{"compound": "GdMgAu₂", "space_group": "P4/mmm", "method": "PBE", "bulk modulus K [GPa]": 75}
{"compound": "Cs₂WSe₄", "space_group": "Pnma", "method": "r2SCAN+rVV10", "bulk modulus K [GPa]": 16}
{"compound": "Cs₃CuZn₂As₃", "space_group": "P6̄2m", "system": "no spin", "method": "r2SCAN+rVV10", "bulk modulus K [GPa]": 37}
{"compound": "BaCdPb", "space_group": "P6̄m2", "method": "r²SCAN", "bulk modulus K [GPa]": 31}
{"compound": "MoIrSi", "space_group": "Pnma", "system": "no spin", "method": "r²SCAN", "bulk modulus K [GPa]": 276}
{"compound": "L12 NbRu₃", "space_group": "Pm3̄m", "method": "r²SCAN", "bulk modulus K [GPa]": 288}
{"compound": "PbBiO₂I", "space_group": "Cmcm", "measured": "PbBiO2I (tetragonal Sillen X, I4/mmm): bulk modulus = 43 GPa (powder, 300 K, high-pressure synchrotron XRD)", "method": "r2SCAN+rVV10", "bulk modulus K [GPa]": 49}
{"compound": "YPS", "space_group": "Pnma", "method": "r2SCAN+rVV10", "bulk modulus K [GPa]": 89}
{"compound": "TiNbAlB₆", "space_group": "P6̄m2", "method": "r²SCAN", "bulk modulus K [GPa]": 257}
{"compound": "LiNbO3-type MgTiO₃", "space_group": "R3c", "measured": "MgTiO3 (R-3): bulk modulus = 161 GPa (single crystal, high-pressure single-crystal X-ray diffraction)", "method": "r²SCAN", "bulk modulus K [GPa]": 176}
{"compound": "Ti₅VGe₂B", "space_group": "Amm2", "method": "r²SCAN", "bulk modulus K [GPa]": 158}
{"compound": "NaLa(CO₃)₂", "space_group": "Pmc2₁", "method": "r²SCAN", "bulk modulus K [GPa]": 76}
{"compound": "NiZnSb", "space_group": "P4/nmm", "system": "no spin", "method": "r²SCAN", "bulk modulus K [GPa]": 103}
{"compound": "K₂LaTa₂O₇", "space_group": "I4/mmm", "method": "r²SCAN", "bulk modulus K [GPa]": 107}
{"compound": "CaGd2N2", "space_group": "P4/nmm", "method": "r²SCAN", "bulk modulus K [GPa]": 79}
{"compound": "V₂P", "space_group": "P6̄2m", "method": "r²SCAN", "bulk modulus K [GPa]": 221}
{"compound": "La2In", "space_group": "P63/mmc", "method": "r²SCAN", "bulk modulus K [GPa]": 42}
{"compound": "Rb2TlAuS2", "space_group": "C2", "method": "r2SCAN+rVV10", "bulk modulus K [GPa]": 21}
{"compound": "NiCr2GeO6", "space_group": "R3", "method": "r2SCAN+U", "bulk modulus K [GPa]": 227}
{"compound": "MoMnP₂", "space_group": "P6₃/mmc", "method": "r²SCAN", "bulk modulus K [GPa]": 147}
{"compound": "TiCoH", "space_group": "Pmma", "method": "r²SCAN", "bulk modulus K [GPa]": 167}
{"compound": "GdW₂BeB₅", "space_group": "P6₃/mmc", "method": "r²SCAN", "bulk modulus K [GPa]": 249}
{"compound": "Co₃Si", "space_group": "Fm3̄m", "method": "r²SCAN", "bulk modulus K [GPa]": 225}
{"compound": "Mg2RhB2", "space_group": "Immm", "method": "r²SCAN", "bulk modulus K [GPa]": 146}
{"compound": "ordered Hf₀.₅Ti₀.₅Mo₂", "space_group": "F4̄3m", "method": "PBE", "bulk modulus K [GPa]": 194}
{"compound": "NaCd2F5", "space_group": "C2/c", "method": "r²SCAN", "bulk modulus K [GPa]": 68}
{"compound": "CsMnCu3Au4", "space_group": "Cm", "method": "r²SCAN", "bulk modulus K [GPa]": 71}
{"compound": "tusionite (MnSn(BO₃)₂)", "method": "r²SCAN", "bulk modulus K [GPa]": 155}
{"compound": "NiRu₂Be₃", "space_group": "P6₃/mmc", "method": "r²SCAN", "bulk modulus K [GPa]": 223}
{"compound": "GdV₂Ru₄Si₂", "space_group": "P4/nmm", "method": "r²SCAN", "bulk modulus K [GPa]": 194}
{"compound": "Cs2HgGeO4", "space_group": "C2", "method": "r2SCAN+rVV10", "bulk modulus K [GPa]": 51}
{"compound": "VCuAl", "space_group": "Imma", "method": "r²SCAN", "bulk modulus K [GPa]": 161}